Calculated properties

SevenNet-l3i5 (machine-learned potential) predicts that rhombohedral Mn2Ni4AuSi (No. 166) has a volume of 12.4 Å³ per atom.
SevenNet-0+D3(BJ) (machine-learned potential) predicts that triclinic SiO2 (No. 1) has a volume of 17.2 Å³ per atom. When it is measured, the volume is 14.74 Å³/atom (diffraction).
PET-OMat-S (machine-learned potential) gives gamma-Nb4N3 (I4/mmm) (+0.75% biaxial strain in the (110) plane) a volume of 12.3 Å³ per atom.
GGA-PBE predicts that tetragonal Rb2PbCdCl6 (No. 123) (at 4.5 GPa) has a volume of 29.8 Å³ per atom.